Simulation summary

[r²SCAN] ZrHf₂S [R3m]: computed band gap E_g = 0.0 eV
[r²SCAN] HgPd [P2₁3]: computed band gap E_g = 0.0 eV
[r²SCAN] Na2MnFeO4 [P2/c]: computed band gap E_g = 0.4 eV
[r2SCANh] LiNa₅O₂S [P4/mmm]: computed band gap E_g = 2.6 eV
[r²SCAN] NbSc₂LiC₂ [R3̄m]: computed band gap E_g = 0.0 eV
[r²SCAN] Pa2CuGa6 [Fm-3m]: computed band gap E_g = 0.0 eV
[r²SCAN] SnLaLi [P6₃/mmc]: computed band gap E_g = 0.0 eV
[PBE] Zn₂K₃F₇ [I4/mmm]: computed band gap E_g = 4.1 eV
[HSE06] CoCuSe₂Br₄ [Cc]: computed band gap E_g = 1.0 eV
[HSE06] RbLiMoO4 [Cc]: computed band gap E_g = 6.2 eV
[r2SCAN+U+rVV10] MoHfI₂Br₅ [Pc]: computed band gap E_g = 2.5 eV
[HSE06] CaBaP₆ [P1]: computed band gap E_g = 0.8 eV
[HSE06] TlCs₂AsBr₆ [Fm3̄m]: computed band gap E_g = 1.5 eV
[HSE06] S₂O₇I₃Cl₃ [P1]: computed band gap E_g = 3.0 eV
[HSE06+D3] ZrSnSe3 [Pnma]: computed band gap E_g = 1.0 eV [experiment: band gap 1.07 eV (orthorhombic needle-like phase, powder, diffuse reflectance)]
[HSE06] SrCa5Pb3 [Imm2]: computed band gap E_g = 1.0 eV
[DD-r2SCANH with spin-orbit coupling] LuMoO₅H [C2/c]: computed band gap E_g = 7.3 eV
[r²SCAN] Li2MnS2 [Ibam]: computed band gap E_g = 2.5 eV
[r2SCAN+rVV10] V₂CdO₆ [Cmce]: computed band gap E_g = 3.0 eV
[HSE06] Tl₃SeF [P2₁/m]: computed band gap E_g = 1.0 eV
[r²SCAN] La3RuO4N2 [Pc]: computed band gap E_g = 0.9 eV
[r2SCAN+U] U₂K₂O₇ [Amm2], non-spin-polarized: computed band gap E_g = 2.3 eV
[HSE06] SrLiCl₃ [P6₃/m]: computed band gap E_g = 7.0 eV
[HSEsol] NaK₅S₃ [Imm2]: computed band gap E_g = 3.3 eV
[an optimally tuned hybrid with spin-orbit coupling] Hf₅Sc₂O₁₃ [P1]: computed band gap E_g = 6.7 eV
[HSE06] NaBO2 [P21/c]: computed band gap E_g = 7.0 eV
[HSE06] double perovskite MgBa₂TeO₆: computed band gap E_g = 4.1 eV
[HSE06] HfNaPS [R3m]: computed band gap E_g = 1.3 eV
[GW (G0W0@r2SCAN)] BaK₂O₂ [P3̄m1]: computed band gap E_g = 4.1 eV
[PBE] VRbF₆ [Fm3̄m]: computed band gap E_g = 3.3 eV
[r²SCAN] KCuTe [P63/mmc]: computed band gap E_g = 1.1 eV
[r2SCAN+U] NiLiSbO₄ [Imma]: computed band gap E_g = 2.1 eV